According to r2SCAN+D3(BJ), Ag1 Ga1 P2 Se6 in C2 has a volume of 24 Å³ per atom. In the lab, Ag1 Ga1 P2 Se6 (P-31c) shows a volume of 23.44 Å³/atom (diffraction). According to DFT-HSE06, Ge substituting for Al in AlSb in F-43m (1 in 27) (remark: doubtful: the k-mesh, or the interpolation on it, may be too coarse) has a calculated widest gap near the Fermi level of 0.520 eV, a net spin moment of the cell of 1 μB and a largest spin moment on one atom of 0.131 μB. Measurements on undoped AlSb (zincblende, F-43m) find a band gap of 1.58 eV (300 K). At the HSE12s level, B incorporated on the N sublattice (BN) (site 2 of 2) in Au1 N3 Ti4 in P6_3/mmc (16.7% B) shows a density of states within about 0.4 eV of the Fermi level of 0.348 states/eV per atom. At the DFT-PBEsol level, As1 Pt2 Sn1 Sr1 in P2_1/m shows a volume of 21 Å³ per atom. According to DFT-r2SCAN, Ir1 O4 Ru1 in I4_1md has a lattice constant a of 6.338 Å and a lattice constant c of 6.273 Å. According to DFT-HSE06, Cd1 S1 in P6_3mc has a calculated widest gap near the Fermi level of 1.952 eV and a calculated gap between filled and empty levels of 1.952 eV. In the lab, Cd1 S1 (phase not stated) shows a band gap of 2.42 eV (direct, bulk). According to DFT-r2SCAN, Cd5 S3 Te2 in Imm2 has an electron effective mass of 0.11 electron masses. According to MS-PBEl, the (100) surface of marcasite-type NiSe2 in Pnnm (4.8 Å film) has a density of states within about 0.2 eV of the Fermi level of 0.911 states/eV per atom. At the DFT-PBEsol level, Zn incorporated on the Ga sublattice (ZnGa) in Ga2 Sc5 Te1 in Fmmm (1 in 8) shows a substitution energy of 0.7 eV. According to DFT (LDA), a sheet of Zr3Ti2S10 in C2/m (2 layers) has an ionization energy of 6.3 eV. At the DFT-PBEsol level, Cr1 Ge1 Zr1(10-10) in P-62m (11.7 Å film) shows a surface energy of 2.5 J/m². According to DFT-r2SCAN, a neutral vacancy on the P sublattice (VP) (site 2 of 5) in Al3 Ga1 In1 P5 in Cm (30-atom cell) has a mean outward shift of the defect site's first shell of neighbours of -0.165 Å and a largest shift of a host atom of 0.348 Å. At the PBEsol+D3(BJ) level, a thin (100)-oriented layer of Al2 Ca1 Se4 (about 7 Å thick (on the ordered crystal's own axes), with S for the outermost Se) shows an electron affinity of 3.2 eV. According to optB88-vdW, Te incorporated on the Se sublattice (TeSe) (3-fold site) in laitakarite (Bi4Se3) (1 in 12) (remark: doubtful: it includes the strain energy of another functional's geometry) has a substitution energy of 0.3 eV. According to DFT-r2SCAN, Cd incorporated on the Hg sublattice (CdHg) in Hg1 O2 Rb2 in I4/mmm (1 in 9) has a lattice constant a of 4.131 Å, a lattice constant c of 14.27 Å and a change in volume per atom of -0.006 %. At the rev-vdW-DF2 level, Ag1 W7 in Cmmm (remark: doubtful: it includes the strain energy of another functional's geometry) shows a formation energy of 0.2 eV per atom. According to r2SCAN+D3(BJ), Cu2 Ge1 O3(010) in Cc (5.3 Å film) has an electron affinity of 4.8 eV. At the DFT-r2SCAN level, Y incorporated on the Ru sublattice (YRu) in modified-fluorite RuO2 (1 in 8) shows a substitution energy of -5.3 eV. At the DFT (LDA) level, Al1 Cu1 Ni1(110) in I4mm (10.3 Å film) shows a work function of 4.9 eV. At the r2SCAN+SOC level, a neutral Sn-on-Au antisite defect (SnAu) in Au1 Sn1 Zr6 in Pm-3 (32-atom cell) shows a density of states within about 0.4 eV of the Fermi level of 0.875 states/eV per atom. According to r2SCAN+SOC, a (010)-oriented surface of imiterite (Ag2HgS2) (15.7 Å film) (remark: doubtful: it includes the strain energy of another functional's geometry) has a surface energy of 0.5 J/m². According to PBEsol+SOC, the (010) surface of PuNiC2 in Amm2 (4.5 Å film) has a surface energy of 2.2 J/m². At the vdW-DF-cx level, Co6 Fe1 Ga3(010) in P2_1/m (8.0 Å film) shows a calculated band gap of 0.0 eV. According to SevenNet-l3i5 (machine-learned potential), Ir3 Ni1 Pt2 in P-1 has a volume of 14 Å³ per atom.